First-principles data

metallic silver; PET-OMAD-S (machine-learned potential); V/N 16.6 Å³/atom; vs observed: volume 17.06 Å³/atom (diffraction)
ordered Ge1.5Si1.5N4 (space group #146); PET-OMAD-S (machine-learned potential); V/N 10.4 Å³/atom
Al3NiPt (space group #156), +0.8% uniaxial strain along [1-100]; GGA-PBE; V/N 15.2 Å³/atom
Hf4S2Se3Te3 (space group #156); PBE+D3(BJ); V/N 25.2 Å³/atom
Al4CuNi3 (space group #166), -2% biaxial strain in the (0001) plane; EAM (force field); V/N 13.1 Å³/atom
germanium (space group #139); PET-OMAD-S (machine-learned potential); V/N 24.2 Å³/atom; vs observed: Ge (Fd-3m): volume 22.64 Å³/atom (298 K, diffraction)
cubic barium metatitanate; PBE+U; V/N 13.3 Å³/atom; vs observed: volume 12.87 Å³/atom (diffraction)
w-boron nitride, -2.4% biaxial strain in the (0001) plane; PBE+D4; V/N 5.6 Å³/atom; vs observed: unstrained BN (F-43m): volume 5.91 Å³/atom (diffraction)
Sr2ScNbO6 (space group I4/m); GGA-PBE; V/N 13.4 Å³/atom
ordered Mg0.5Zn0.5Se (space group #156), +1.6% biaxial strain in the (0001) plane; GGA-PBE; V/N 25.7 Å³/atom
Pt2Fe3Re3 (space group #38), -3% uniaxial strain along [001]; PET-OMat-S (machine-learned potential); V/N 13.4 Å³/atom
PtCo3Si8 (space group #65), at 4 GPa; CHGNet 0.3.0 (machine-learned potential); V/N 13.2 Å³/atom
titanium(IV) oxide (space group #137); GGA-PBE; V/N 10.2 Å³/atom; vs observed: TiO2 (P42/mnm): volume 10.40 Å³/atom (diffraction)
Al9HfTaTi (space group #42); GGA-PBEsol; V/N 16.0 Å³/atom
Si5CGe4 (space group R3m), +2% uniaxial strain along [0001]; GFN1-xTB (tight binding); V/N 20.7 Å³/atom
scandium sesquioxide (space group #12); PET-OMat-S (machine-learned potential); V/N 12.3 Å³/atom; vs observed: Sc2O3 (Ia-3): volume 11.96 Å³/atom (diffraction)
luzonite-type In0.75Ga0.25As (space group #215), -4.5% uniaxial strain along [110]; PET-OMAD-S (machine-learned potential); V/N 26.3 Å³/atom
ordered Hf0.5Ti0.5N (space group #123), at 2 GPa; GGA-PBE; V/N 10.7 Å³/atom
CuRb4PBr3 (space group #187), at 1 GPa; GGA-PBE; V/N 39.3 Å³/atom
Pb2SnTiO6 (space group P4/mmm); MACE-MPA-0 (machine-learned potential); V/N 13.2 Å³/atom
ordered Sn0.625Si0.375 (space group #1), -0.8% biaxial strain in the (001) plane; GGA-PBEsol; V/N 25.3 Å³/atom
AlB3N4 (space group #25); rev-vdW-DF2; V/N 10.4 Å³/atom
W4K3O12 (space group #229), at 8 GPa; GGA-PBEsol; V/N 12.0 Å³/atom
ordered Cd0.5Zn0.5Se (space group #160), +1% biaxial strain in the (0001) plane; PET-OMAD-S+D3(BJ) (machine-learned potential); V/N 24.7 Å³/atom